Computed values

Crystal	Symmetry	Case	Theory	Remark	Result	lab value
ScB3O6	C2	-	DFT (PBE)	doubtful	electron band mass 2.75 m_0	-
PtPdS4	-	sheet, +1.5% biaxial strain in its plane	r2SCAN meta-GGA	-	conduction band minimum below the vacuum level 5.31 eV	-
ordered Ba0.5Sr0.5Hf0.5Ti0.5O3	P4_2/mmc	-	HSE06 hybrid DFT	-	calculated energy band gap 3.73 eV	-
Co2MoAl	Fm-3m	-	DFT (PBEsol)	-	calculated density 8.131 g cm⁻³; average nearest-neighbor distance 2.518 Å; cell parameter a 5.816 Å; mean bond length between the Mo site and its 8 nearest neighbours 2.518 Å	-
AuAl	Cmmm	-	r2SCAN meta-GGA	-	formation energy -0.26 eV atom⁻¹	AuAl (β): formation enthalpy = -77.4 kJ/mol
InAl5P6	P3m1	-	DFT (PBEsol)	-	aggregate shear-wave velocity VS 3.893 km s⁻¹; Debye characteristic temperature from elastic data 466.3 K	-
ordered Ta0.5Nb0.5P	Pmm2	-	DFT (PBE)	-	density of states within about 0.2 eV of the Fermi energy 0.179 states/eV per atom	-
Pb6ZnSe7	R-3m	-	r2SCAN meta-GGA	-	electron band mass 0.23 m_0	-
InZr2S3	P-3m1	-	TPSS	-	density of states within about 0.2 eV of the Fermi energy 0.488 states/eV per atom	-
TaNbAsP	Imm2	+0.5% biaxial strain in the (100) plane	DFT (PBE)	-	volume 16.9 A^3/atom	-
MgZnSeTe	Pmm2	+1% biaxial strain in the (001) plane	DFT (PBEsol)	without LO-TO splitting	maximum zone-center phonon frequency (no LO-TO splitting) 279 1/cm	-
PbTiBa2O6	Amm2	-	r2SCAN meta-GGA	doubtful: it includes the strain energy of another functional's geometry	formation energy -2.68 eV atom⁻¹	-
SbNbO4	Cmmm	-	SevenNet-l3i5 (machine-learned potential)	-	volume 13.9 A^3/atom	SbNbO4 (Pna21): volume = 13.47 Å³/atom (diffraction)
GdMgP2	I4_1/amd	-	PBE+U	-	formation energy -0.72 eV atom⁻¹	-
ordered Zr0.5Hf0.5SnO4	I-4	-	DFT (PBE)	-	volume 11.7 A^3/atom	-
GaBN2	R3m	-	PET-OMAD-S (machine-learned potential)	-	C44 137.3 GPa; VRH Poisson's ratio 0.264; Vickers hardness (empirical model) 20.50 GPa; isotropic aggregate VP 8.973 km s⁻¹; aggregate shear-wave velocity VS 5.081 km s⁻¹; Debye characteristic temperature from elastic data 822.0 K	-